We ran PBE on the niobium tungsten ruthenium oxide Nb₂WRuO₈ (Cmm2, No. 35) ((001) in-plane biaxial strain of -1%) and found that its maximum first-shell bond length around ruthenium is 2.076 Å and its out-of-plane strain normal to (001) is 0.921 %. When cinnabar (HgS) (P3221) (-2.25% biaxial strain in the (10-10) plane) is calculated with PBE+D3(BJ), the mh* (harmonic average over directions) is 0.827 m0, the E_strained − E_unstrained is 3.957 meV per atom and the average in-plane stress (σxx + σyy)/2 (tensile > 0) is -1.200 GPa. We ran LDA on CaMnSO₂ (P4/mmm, No. 123) (P = 4 GPa) and found that its V/N is 12.4 Å³/atom. When ordered MgS₀.₅Se₀.₅ (P3m1, No. 156) is calculated with GW (G0W0@PBE), the computed VBM–CBM gap is 4.47 eV. When the magnesium zinc oxide MgZn₂O₃ (Cm, No. 8) (+2% [010] uniaxial strain) is calculated with MACE-MPA-0 (machine-learned potential), the V/N is 12.4 Å³/atom. When magnesium metasilicate (C2/m, No. 12) is calculated with LDA, the V/N is 9.7 Å³/atom. Experiment gives MgSiO3 (Pbca) a volume of 10.43 Å³/atom (diffraction). When a sheet of zinc tin oxide ZnSnO₂ is calculated with HSE06@PBE, the computed lowest direct band-gap energy E_dir is 3.599 eV. When CdZnSSe (P3m1) (-0.75% biaxial strain in the (0001) plane) is calculated with LDA, the E_strained − E_unstrained is 1.017 meV per atom and the average in-plane stress (σxx + σyy)/2 (tensile > 0) is -0.850 GPa.